First-principles data

compound; space group; functional; V/N [Å^3/atom]; lab value
ScCoGe2; Pbam; DFT-r2SCAN; 15.2; volume = 15.38 Å³/atom (diffraction)
Ni3In; P63/mmc; DFT-r2SCAN; 12.7; -
Aurivillius-phase strontium bismuth tantalum oxide; Cmc2₁; r2SCAN+rVV10; 13.6; volume = 13.64 Å³/atom (diffraction)
La3AuSi3; C2/m; DFT-r2SCAN; 24.9; -